SrScSi4 (I-4m2)
functional: r2SCAN+rVV10
density of states within about 0.2 eV of the Fermi level: 0.339 states/eV per atom

ilmenite TiFeO3 (R-3), cobalt substitutional on iron (CoFe), 1 of 8 replaced
functional: PBEsol
lattice constant a: 5.014 Å
lattice constant c: 13.87 Å
mean distance from the doped site to its 6 nearest neighbours: 2.072 Å
change in volume per atom: -0.104 %

BaCu (P6_3/mmc), (10-10) surface plane, 3.9 Å thick film
functional: PBE+D3(BJ)
remark: doubtful: it includes the strain energy of another functional's geometry
surface energy: 0.7 J/m²

InSb, (110) slab, thickness of about 12 Å, with substitution of the outermost Sb by Bi
functional: HSE06@PBE
electron affinity: 3.4 eV

SnGe4C (Cm)
functional: r2SCAN
calculated band gap: 0.0 eV

HfTi3N4 (Pm-3m), neutral Ti vacancy, 32-atom cell
functional: r2SCAN
mean outward shift of the defect site's first shell of neighbours: 0.080 Å
largest shift of a host atom: 0.093 Å

cubic perovskite BaMoO3 (Pm-3m), neutral Ba-on-Mo antisite, 35-atom cell
functional: r2SCAN
mean outward shift of the defect site's first shell of neighbours: 0.305 Å
largest shift of a host atom: 0.308 Å

Hf2ZrS6 (P-3m1), As substituting for S (site 1 of 3), 1 in 24
functional: PBE+D3(BJ)
remark: doubtful: the moment doesn't fit the electron count, so bands are partly filled on this k-mesh
net spin moment of the cell: 0.624 μB
largest spin moment on one atom: 0.107 μB

Ge3Sn (C2/m), (110) surface, 4.0 Å film, hydrogen-capped
functional: r2SCAN
ionization energy: 5.6 eV

YLuV2O8 (I-4m2), (100) surface plane, 7.1 Å thick film
functional: PBE
electron affinity: 4.4 eV

SiC (Pm)
functional: PBE
volume: 11 Å³ per atom
lab value: SiC (51-layer polytype, R3m): volume = 10.34 Å³/atom (diffraction)

WMoS4 (R3m), P substituting for S (site 3 of 4), under +1% of biaxial strain in the (0001) plane, 1 in 16
functional: LDA
calculated gap between filled and empty levels: 0.000 eV